Task: estimate the r²SCAN result for Sc4Mg3Pt [P4/mmm].
Answer: modulus of rigidity 31.3 GPa, elastic modulus 80.4 GPa, transverse contraction ratio 0.29, mass density 4.30 g/cm^3, bulk modulus 59.8 GPa and elastic anisotropy (universal index) 2.8

Task: estimate the r²SCAN result for In5ZnPd6 [Immm].
Answer: modulus of rigidity 34.8 GPa, elastic modulus 96.0 GPa, transverse contraction ratio 0.38, mass density 10.5 g/cm^3, bulk modulus 135 GPa and elastic anisotropy (universal index) 2.0

Experiment gives NiS2 (vaesite, Pa-3) a bulk modulus of 109 GPa (isothermal, linear P-V fit to 4 GPa, static compression). Experiment gives NiS2 (vaesite, pyrite type, Pa-3) a density of 4.45 g/cm³ (X-ray density from cell).
Q: What does r²SCAN give for NiS2 [Pnnm]?
A: The modulus of rigidity is 64.6 GPa, the elastic modulus is 158 GPa, the transverse contraction ratio is 0.22, the mass density is 4.35 g/cm^3, the bulk modulus is 93.5 GPa and the elastic anisotropy (universal index) is 0.19.

Q: What does r²SCAN give for Ga3CoY2 [Cm]?
A: The modulus of rigidity is 54.3 GPa, the elastic modulus is 133 GPa, the transverse contraction ratio is 0.22, the mass density is 6.33 g/cm^3, the bulk modulus is 78.8 GPa and the elastic anisotropy (universal index) is 0.23.

Q: What does r²SCAN give for AlGaBaO4 [C2]?
A: The modulus of rigidity is 38.8 GPa, the elastic modulus is 99.8 GPa, the transverse contraction ratio is 0.29, the mass density is 4.60 g/cm^3, the bulk modulus is 77.5 GPa and the elastic anisotropy (universal index) is 0.44.

Task: estimate the r2SCAN+rVV10 result for SnPdBaSb [Cmcm].
Answer: modulus of rigidity 26.2 GPa, elastic modulus 68.8 GPa, transverse contraction ratio 0.31, mass density 7.26 g/cm^3, bulk modulus 60.3 GPa and elastic anisotropy (universal index) 0.17

Q: What does r²SCAN give for NiPt5Cu4 [P4/mmm]?
A: The modulus of rigidity is 72.6 GPa, the elastic modulus is 196 GPa, the transverse contraction ratio is 0.35, the mass density is 16 g/cm^3, the bulk modulus is 217 GPa and the elastic anisotropy (universal index) is 0.92.

Task: estimate the r²SCAN result for YNiRh [Imma].
Answer: modulus of rigidity 51.0 GPa, elastic modulus 137 GPa, transverse contraction ratio 0.35, mass density 8.51 g/cm^3, bulk modulus 148 GPa and elastic anisotropy (universal index) 0.35

Q: What does r²SCAN give for CoFeGe4 [I4/mcm]?
A: The modulus of rigidity is 60.6 GPa, the elastic modulus is 155 GPa, the transverse contraction ratio is 0.28, the mass density is 7.81 g/cm^3, the bulk modulus is 117 GPa and the elastic anisotropy (universal index) is 1.1.

Q: What does r²SCAN give for PtLa2N2 [I4/mmm]?
A: The modulus of rigidity is 56.5 GPa, the elastic modulus is 148 GPa, the transverse contraction ratio is 0.31, the mass density is 9.31 g/cm^3, the bulk modulus is 126 GPa and the elastic anisotropy (universal index) is 0.61.

Experimentally, SnCuGd3S7 (P63) has a density of 5.69 g/cm³ (hexagonal, calculated from X-ray cell).
Q: What does r²SCAN give for SnCuGd3S7 [P6_3]?
A: The modulus of rigidity is 29.5 GPa, the elastic modulus is 76.2 GPa, the transverse contraction ratio is 0.29, the mass density is 5.57 g/cm^3, the bulk modulus is 60.6 GPa and the elastic anisotropy (universal index) is 0.61.

As measured, Cr2CdO4 (Fd-3m) has a density of 5.79 g/cm³.
Task: estimate the r2SCAN+U result for spinel Cr2CdO4 [Fd-3m].
Answer: modulus of rigidity 59.7 GPa, elastic modulus 162 GPa, transverse contraction ratio 0.35, mass density 5.81 g/cm^3, bulk modulus 186 GPa and elastic anisotropy (universal index) 0.87

Experimentally, K2Sn(NH2)6 (R-3m) has a density of 2.15 g/cm³ (powder).
Task: estimate the r²SCAN result for K2Sn(NH2)6 [R-3].
Answer: modulus of rigidity 6.0 GPa, elastic modulus 15.6 GPa, transverse contraction ratio 0.31, mass density 2.11 g/cm^3, bulk modulus 12.3 GPa and elastic anisotropy (universal index) 5.6

Task: estimate the r2SCAN+rVV10 result for MnGe2Te4 [R-3m].
Answer: modulus of rigidity 19.5 GPa, elastic modulus 49.3 GPa, transverse contraction ratio 0.27, mass density 6.22 g/cm^3, bulk modulus 32.9 GPa and elastic anisotropy (universal index) 1.2

Task: estimate the r²SCAN result for ZnCuCa [Pnma].
Answer: modulus of rigidity 20.1 GPa, elastic modulus 53.8 GPa, transverse contraction ratio 0.34, mass density 4.83 g/cm^3, bulk modulus 56.2 GPa and elastic anisotropy (universal index) 0.97

Q: What does r2SCAN+rVV10 give for C7H11NO4S [P-1]?
A: The modulus of rigidity is 7.1 GPa, the elastic modulus is 18.4 GPa, the transverse contraction ratio is 0.30, the mass density is 1.61 g/cm^3, the bulk modulus is 14.2 GPa and the elastic anisotropy (universal index) is 2.9.

Task: estimate the r²SCAN result for MnFeSn4 [I4/mcm].
Answer: modulus of rigidity 46.6 GPa, elastic modulus 114 GPa, transverse contraction ratio 0.22, mass density 7.88 g/cm^3, bulk modulus 68.4 GPa and elastic anisotropy (universal index) 0.46

Q: What does r²SCAN give for Pd4TaTi [P4/mmm]?
A: The modulus of rigidity is 64.1 GPa, the elastic modulus is 174 GPa, the transverse contraction ratio is 0.36, the mass density is 11.7 g/cm^3, the bulk modulus is 201 GPa and the elastic anisotropy (universal index) is 2.3.

Measurements on FeOCl (Pmmn) find a density of 3.606 g/cm³ (single crystal, X-ray density) and a bulk modulus of 45 GPa (FeOCl type, 6 K, XRD equation of state).
Q: What does r2SCAN+U+rVV10 give for FeOCl [Pmmn]?
A: The modulus of rigidity is 28.5 GPa, the elastic modulus is 70.2 GPa, the transverse contraction ratio is 0.23, the mass density is 3.62 g/cm^3, the bulk modulus is 30.5 GPa and the elastic anisotropy (universal index) is 3.8.

Q: What does r²SCAN give for InSc5 [Cmmm]?
A: The modulus of rigidity is 40.1 GPa, the elastic modulus is 98.9 GPa, the transverse contraction ratio is 0.23, the mass density is 3.94 g/cm^3, the bulk modulus is 62.0 GPa and the elastic anisotropy (universal index) is 0.89.

Q: What does r2SCAN+U give for MnNi2SbO6 [P1]?
A: The modulus of rigidity is 86.8 GPa, the elastic modulus is 226 GPa, the transverse contraction ratio is 0.30, the mass density is 6.16 g/cm^3, the bulk modulus is 186 GPa and the elastic anisotropy (universal index) is 0.13.

Q: What does r²SCAN give for NiLuC2 [Amm2]?
A: The modulus of rigidity is 109 GPa, the elastic modulus is 272 GPa, the transverse contraction ratio is 0.25, the mass density is 9.37 g/cm^3, the bulk modulus is 167 GPa and the elastic anisotropy (universal index) is 0.47.

Q: What does r²SCAN give for IrV7 [I4/mmm]?
A: The modulus of rigidity is 71.4 GPa, the elastic modulus is 194 GPa, the transverse contraction ratio is 0.36, the mass density is 8.63 g/cm^3, the bulk modulus is 225 GPa and the elastic anisotropy (universal index) is 0.54.

Task: estimate the r2SCAN+rVV10 result for Ba2MnTe3 [Pnma].
Answer: modulus of rigidity 18.3 GPa, elastic modulus 46.5 GPa, transverse contraction ratio 0.27, mass density 5.43 g/cm^3, bulk modulus 33.4 GPa and elastic anisotropy (universal index) 0.24

Q: What does r2SCAN+rVV10 give for La8Ge3PTe4 [R-3m]?
A: The modulus of rigidity is 35.9 GPa, the elastic modulus is 90.0 GPa, the transverse contraction ratio is 0.25, the mass density is 6.06 g/cm^3, the bulk modulus is 60.8 GPa and the elastic anisotropy (universal index) is 1.2.

Q: What does r²SCAN give for Ga3Zn3Ti [R-3m]?
A: The modulus of rigidity is 53.9 GPa, the elastic modulus is 135 GPa, the transverse contraction ratio is 0.25, the mass density is 6.53 g/cm^3, the bulk modulus is 90.8 GPa and the elastic anisotropy (universal index) is 0.49.

Q: What does r²SCAN give for Rh4ZrCa [F-43m]?
A: The modulus of rigidity is 75.0 GPa, the elastic modulus is 197 GPa, the transverse contraction ratio is 0.31, the mass density is 8.94 g/cm^3, the bulk modulus is 177 GPa and the elastic anisotropy (universal index) is 0.31.

Task: estimate the r2SCAN+rVV10 result for Ba6IrN [C2/m].
Answer: modulus of rigidity 8.3 GPa, elastic modulus 20.9 GPa, transverse contraction ratio 0.26, mass density 4.89 g/cm^3, bulk modulus 13.5 GPa and elastic anisotropy (universal index) 2.2

Task: estimate the r²SCAN result for Sc3Ru2Ir [P4/mmm].
Answer: modulus of rigidity 69.1 GPa, elastic modulus 181 GPa, transverse contraction ratio 0.31, mass density 8.96 g/cm^3, bulk modulus 161 GPa and elastic anisotropy (universal index) 0.21

Q: What does r²SCAN give for In4RhNiSr2 [Amm2]?
A: The modulus of rigidity is 29.2 GPa, the elastic modulus is 74.0 GPa, the transverse contraction ratio is 0.27, the mass density is 6.94 g/cm^3, the bulk modulus is 49.5 GPa and the elastic anisotropy (universal index) is 0.89.

Q: What does r²SCAN give for Mg4HgS5 [R3m]?
A: The modulus of rigidity is 19.3 GPa, the elastic modulus is 52.2 GPa, the transverse contraction ratio is 0.35, the mass density is 3.26 g/cm^3, the bulk modulus is 59.4 GPa and the elastic anisotropy (universal index) is 1.3.

Q: What does r2SCAN+rVV10 give for Bi2InAu3 [Cmcm]?
A: The modulus of rigidity is 20.0 GPa, the elastic modulus is 55.8 GPa, the transverse contraction ratio is 0.40, the mass density is 12.9 g/cm^3, the bulk modulus is 87.7 GPa and the elastic anisotropy (universal index) is 1.7.